First-principles data

Crystal  Symmetry  System  Method  Remark  Result  measured
La2MnNiO6  P21/c  (010) surface, 8.1 Å film  hybrid DFT (HSE06)  -  calculated band gap 2.27 eV  La2MnNiO6 (P21/c): optical gap 1.42 eV (assuming direct allowed transitions, at an unstated temperature, from a Tauc plot of absorption, on a polycrystal)
SrPd2GaSi (1 0 0)  P4/nmm  film thickness 8.6 Å  DFT (LDA)  doubtful  density of states within about 0.2 eV of the Fermi level 0.629 states/eV per atom  -
MoRu2Ni2  I4mm  W substituting for Mo, 1 in 5  DFT (r2SCAN)  -  density of states within about 0.4 eV of the Fermi level 1.189 states/eV per atom  -
Co2Pt5Ni3  C2/m  -  DFT (r2SCAN)  -  longitudinal speed of sound in a polycrystal 4.810 km/s; transverse speed of sound in a polycrystal 2.589 km/s; elastic Debye temperature 363.8 K  -
Al3PSb2  P3m1  neutral Sb vacancy (site 2 of 4), 36-atom cell, from the pure elements  r2SCAN+rVV10  -  formation energy 3.54 eV  -
SrPt2ZnGe (1 0 0)  I-4m2  film thickness 8.7 Å  DFT (r2SCAN)  doubtful  density of states within about 0.2 eV of the Fermi level 0.414 states/eV per atom  -
LaY2InO  P4/mmm  neutral antisite La on the In sublattice, 30-atom supercell, elemental reference states  hybrid DFT (HSE06)  doubtful: it includes the strain energy of another functional's geometry  formation energy 2.60 eV  -
Hf3Se4Te2  C2/m  2D sheet, 2 layers thick  TM  -  electron affinity 4.89 eV  -
Sr3TiFe2O9  P-3m1  neutral Sr-site vacancy (site 2 of 2), 45-atom supercell, elemental reference states  optB88-vdW  doubtful: it includes the strain energy of another functional's geometry  formation energy 8.85 eV  -
Ce2Pt2In  P4/mbm  -  PET-OMat-S (machine-learned potential)  -  formation energy -1.02 eV per atom  -
Mg5Sn2  Ibam  (110) surface, 13.1 Å film  BLYP  -  density of states within about 0.2 eV of the Fermi level 0.335 states/eV per atom  -
Fr2ThI6 (10-10)  P-3m1  film thickness 14.5 Å  DFT (LDA)  doubtful: it includes the strain energy of another functional's geometry  surface energy 0.10 J/m²  -
BiNiF6  R-3  -  DFT (r2SCAN)  -  density of states within about 0.4 eV of the Fermi level 0.416 states/eV per atom; largest spin moment on one atom 1.483 μB  -
MgNiSn2 (1 0 0)  Cmmm  film thickness 11.5 Å  DFT (LDA)  -  density of states within about 0.2 eV of the Fermi level 0.526 states/eV per atom  -
Ti6CoSb2  P-62m  neutral Sb-site vacancy, 27-atom supercell, elemental reference states  DFT (LDA)  doubtful: it includes the strain energy of another functional's geometry  formation energy 4.39 eV  -
CuGaAl (1 0 0)  P4/nmm  film thickness 10.2 Å  DFT (LDA)  doubtful  work function 4.71 eV  -